{"compound": "Sr2AlWO6", "space_group": "No. 139", "method": "r2SCAN+U", "volumetric mass density [g/cc]": 6.84, "E_hull (compound itself excluded from the hull) [meV atom⁻¹]": 14}
{"compound": "LuTaO4", "space_group": "P21", "method": "DFT-PBEsol", "V/N [Å³/atom]": 11.1, "experiment": "LuTaO4 (P2/c): volume 11.92 Å³/atom (diffraction)"}
{"compound": "CsNiInF6", "space_group": "No. 216", "method": "r2SCAN+U", "shear modulus [GPa]": 42.3, "Young's modulus of elasticity [GPa]": 109}
{"compound": "Ba2MgGe2", "space_group": "No. 127", "method": "DFT-PBE", "volumetric mass density [g/cc]": 4.70, "E_hull (compound itself excluded from the hull) [meV atom⁻¹]": 173, "cohesive energy Ec [eV per atom]": 2.95, "N(EF) [per eV per atom]": 0.81}
{"compound": "CsAuF3", "space_group": "No. 139", "method": "DFT-HSE06", "theoretical E_gap [eV]": 1.78}
{"compound": "UHfN2", "space_group": "No. 166", "method": "DFT-r2SCAN", "volumetric mass density [g/cc]": 14.11, "cohesive energy Ec [eV per atom]": 7.14, "N(EF) [per eV per atom]": 0.326}
{"compound": "Sr2LuTaO6", "space_group": "No. 12", "method": "DFT-HSE06", "ΔEf [eV per atom]": -3.28}
{"compound": "LaMgCu", "space_group": "P-62m", "method": "DFT-r2SCAN", "magnetization M [μB per atom]": 0.00}
{"compound": "LaPO", "space_group": "P21/m", "method": "DFT-r2SCAN", "volumetric mass density [g/cc]": 4.91, "E_hull (compound itself excluded from the hull) [meV atom⁻¹]": 47, "cohesive energy Ec [eV per atom]": 5.90, "N(EF) [per eV per atom]": 0.04}
{"compound": "Gd2OSe2", "space_group": "No. 62", "method": "DFT-r2SCAN", "volumetric mass density [g/cc]": 7.14, "E_hull (compound itself excluded from the hull) [meV atom⁻¹]": 0, "cohesive energy Ec [eV per atom]": 5.93}
{"compound": "Pb2ReO5", "space_group": "No. 72", "method": "DFT-PBEsol", "ΔEf [eV per atom]": -1.39}
{"compound": "K2PtSb2", "space_group": "Cmcm", "method": "DFT-PBE", "V/N [Å³/atom]": 33.8}
{"compound": "ZrNb2B6", "space_group": "No. 191", "method": "DFT-PBE", "volumetric mass density [g/cc]": 6.58, "E_hull (compound itself excluded from the hull) [meV atom⁻¹]": -4, "cohesive energy Ec [eV per atom]": 7.24, "N(EF) [per eV per atom]": 0.24}
{"compound": "H6P2O5Cl2", "space_group": "No. 1", "method": "r2SCAN+D4", "magnetization M [μB per atom]": 0.00}
{"compound": "ZnBe2MoN4", "space_group": "No. 121", "method": "r2SCANh", "V/N [Å³/atom]": 9.8}
{"compound": "NaMn2F5", "space_group": "No. 2", "method": "DFT-r2SCAN", "V/N [Å³/atom]": 12.9}
{"compound": "Mn5H2F8", "space_group": "No. 31", "method": "r2SCAN+U", "magnetization M [μB per atom]": 0.33}
{"compound": "Ba2GeSe4", "space_group": "P21/m", "method": "r2SCAN+rVV10", "compression modulus [GPa]": 31}
{"compound": "NiPtSe2", "space_group": "P42/m", "method": "DFT-r2SCAN", "magnetization M [μB per atom]": 0.00}
{"compound": "iron oxychloride (FeOCl)", "space_group": "No. 59", "method": "DFT-HSE06", "theoretical Eg^dir [eV]": 3.27}
{"compound": "MnFeNiPt2", "space_group": "No. 8", "method": "DFT-r2SCAN", "theoretical E_gap [eV]": 0.00}
{"compound": "Sc2VGaC2", "space_group": "No. 187", "method": "DFT-r2SCAN", "V/N [Å³/atom]": 13.9}
{"compound": "Li2GeSe2S", "space_group": "No. 36", "method": "DFT-HSE06", "theoretical E_gap [eV]": 2.79}
{"compound": "Mn3PbN", "space_group": "No. 221", "method": "DFT-r2SCAN", "V/N [Å³/atom]": 14.6}